{"formula": "Y5Si3", "sg": "P63/mcm", "xc": "B3LYP", "volume per atom [Å³/atom]": 25.2}
{"formula": "Li₂WO₃(TeO₃)", "sg": "P2₁/c", "xc": "r²SCAN+rVV10, corrected for spin-orbit coupling", "E_form [eV/atom]": -2.04}
{"formula": "211 MAX phase Nb₂AlC", "xc": "r²SCAN+rVV10", "remark": "the same as without the splitting, since it is a metal in r²SCAN+rVV10", "highest zone-centre mode frequency (LO/TO splitting included) [cm⁻¹]": 640}
{"formula": "K₄Ge(P₂S₆)₂", "sg": "C2/c", "case": "on the r2SCAN+rVV10 structure", "xc": "DD-r²SCANH with spin-orbit coupling", "theoretical band gap E_g [eV]": 4.01, "lab value": "K4Ge(P2S6)2 (monoclinic): band gap = 3.0 eV (single crystal)"}
{"formula": "galena (PbS)", "sg": "Fm-3m", "xc": "BEEF-vdW, with its ensemble's spread", "E_form [eV/atom]": -0.59, "lab value": "formation enthalpy = -100.4 kJ/mol (298 K)"}
{"formula": "CsInTe2", "sg": "C2/c", "case": "on the r2SCAN+rVV10 structure", "xc": "DD-r²SCANH with spin-orbit coupling", "theoretical minimum direct energy gap [eV]": 2.63}
{"formula": "Ruddlesden-Popper Sr₂TiO₄", "sg": "I4/mmm", "xc": "r²SCAN+D4", "remark": "the highest polar mode's", "TO phonon wavenumber at the Brillouin zone centre [cm⁻¹]": 553}
{"formula": "rock salt SrO", "sg": "Fm-3m", "xc": "SCAN", "bulk modulus B [GPa]": 99, "lab value": "bulk modulus = 91.21 GPa (rock salt, single crystal, 298 K, adiabatic, ultrasonic pulse)"}
{"formula": "Tl₂Hg₃Te₄", "sg": "C2/c", "case": "on the r2SCAN+rVV10 structure", "xc": "CAM-B3LYP", "theoretical band gap E_g [eV]": 3.61, "lab value": "optical gap = 0.9 eV (at an unstated temperature)"}
{"formula": "A15 Cr₃Si", "xc": "B3LYP", "remark": "in the listed cell's axes, as a mean over any domains of the calculated R-3c structure", "elastic tensor component C11 [GPa]": 147, "elastic tensor component C12 [GPa]": 55.7, "elastic tensor component C13 [GPa]": 55.7, "elastic tensor component C33 [GPa]": 147, "elastic tensor component C44 [GPa]": 73.8, "elastic tensor component C66 [GPa]": 73.8, "lab value": "C11 = 416 GPa, C12 = 98.7 GPa, C44 = 129 GPa"}
{"formula": "LiN3", "sg": "C2/m", "xc": "rev-vdW-DF2, Reuss's bound, as under hydrostatic pressure", "bulk modulus B [GPa]": 33, "lab value": "bulk modulus = 19.1 GPa (equation of state)"}
{"formula": "RbSc(SeO₃)₂", "sg": "P6₃mc", "xc": "DFT (r2SCAN)", "E_form [eV/atom]": -1.90}